Calculated properties

Calculations on AlB2-type chromium diboride with DFT-r2SCAN yield a C$_{12}$ of 133.8 GPa, a C$_{13}$ of 97.60 GPa, a C$_{33}$ of 392.4 GPa, a C$_{44}$ of 171.0 GPa, a maximum site-projected spin moment of 2.082 μ_B and an isotropic Poisson ratio (VRH) of 0.183. Experimentally, it has a C12 of 117.3 GPa (single crystal, 300 K, rectangular parallelepiped resonance), a C13 of 119.7 GPa (single crystal, 300 K, rectangular parallelepiped resonance), a C33 of 343.3 GPa (single crystal, 300 K, rectangular parallelepiped resonance), a C44 of 143.1 GPa (single crystal, 300 K, rectangular parallelepiped resonance), an ordered moment of 0.5 μB (for Cr, in a cycloidal order, by neutron scattering, on a very thin sample) and a Poisson's ratio of 0.206 (single crystal, 300 K, rectangular parallelepiped resonance).